compound; symmetry; case; theory; result; measured
antiperovskite Ca3AuN; -; compare: mixture; DFT (LDA); "V0 (LDA) 20.76 Å³ per atom; LDA formation energy -0.908 eV/atom"; volume = 22.42 Å³/atom (diffraction)
Gd2BiO2; I4/mmm; (001) surface; DFT (r2SCAN); vacuum work function 5.32 eV; -